Computed values

| Formula | Symmetry | Method | V/N [Å³/atom] | experimental value |
|---|---|---|---|---|
| Sr2Pd12P7 | P-3, #147 | r2SCAN | 16.1 | - |
| NaBa7Sr16Fe16N32 | Pm, #6 | r2SCAN | 18.7 | - |
| Cu5Sn4 | C2 | r2SCAN | 17.6 | - |
| BaCu9Al4 | I4/mcm, #140 | r2SCAN | 14.9 | - |
| Sc3InO6 | Pcca | r2SCAN | 12.2 | - |
| RhCuAs | P4/nmm, #129 | r2SCAN | 14.0 | - |
| La2BiTaO7 | C2221, #20 | PBEsol | 15.1 | - |
| nickel nitrate | I41/a, #88 | r²SCAN+U+rVV10 | 12.9 | Ni(NO3)2 (Pa-3): volume 10.85 Å³/atom (diffraction) |
| Li2MnSnO4 | P4122, #91 | r²SCAN+U | 10.4 | - |
| Y3Pt8Ga3 | Pm-3m | r2SCAN | 19.0 | - |
| Ni3AuN | Pm-3m, #221 | OFR2 | 10.9 | - |
| RbK6Li5Ba5Zn6GeF36 | Cm, #8 | r2SCAN | 13.5 | - |
| LuHfTaN4 | Pnma | r2SCAN | 11.7 | - |
| CoHPO3 | R-3 | r²SCAN+U+rVV10 | 10.8 | - |
| Y14H3O14F11 | R3, #146 | r2SCAN | 13.1 | - |
| LuSiBO5 | P21/c, #14 | r2SCAN | 10.2 | - |